According to PBEsol, K2PO3F [Pnma] (-1.2% uniaxial strain along [100]) has an energy relative to the unstrained structure of 0.433 meV atom⁻¹ and a uniaxial stress (+ tensile, − compressive) of -0.520 GPa.

In the lab, Si0.5Ge0.5 (diamond-type random alloy, Fd-3m) shows a highest zone-centre phonon of 490 cm⁻¹ (film, 300 K, Raman scattering). At the PBEsol level, wurtzite SiGe [P63mc] (remark: without LO-TO splitting) shows a top zone-centre optical mode of 404 cm-1.

According to PET-OMat-S (machine-learned potential), intermetallic Fe2Co4TlGa [R-3m, No. 166] has a compression modulus of 158 GPa.

According to optB88-vdW, intermetallic TiNbAl6 [Cmmm, No. 65] has a computed band-gap energy of 0.00 eV.

When unstrained FeO (Fm-3m) is measured, the volume is 10.12 Å³/atom (298 K, diffraction). At the PBEsol level, B1 FeO (+0.8% (111) biaxial strain) shows a V/N of 9.6 Å³/atom.

According to PBEsol, TaNbVN3 (tantalum niobium vanadium nitride) [P-6, No. 174] (+2% (11-20) biaxial strain) has a length of lattice vector a of 5.144 Å, a lattice parameter c of 2.869 Å, a crystal density of 9.426 g/cm³, a mean nearest-neighbour distance of 2.047 Å, a smallest first-neighbour distance of vanadium of 2.080 Å and a largest V–ligand distance in the first coordination shell of 2.106 Å.

As measured, KBr (NaCl type, Fm-3m) has a density of 2.75 g/cm³ (293 K, X-ray). At the PBE level, KBr [Pm-3m] shows a crystal density of 3.007 g/cm³, a mean nearest-neighbour distance of 3.495 Å, a length of lattice vector a of 4.035 Å and a mean distance d_avg of the 8 nearest atoms from the K site of 3.495 Å.

According to PBEsol, ScNbO4 (scandium niobium oxide) [P-4m2, No. 115] has an E_f of -3.06 eV per atom.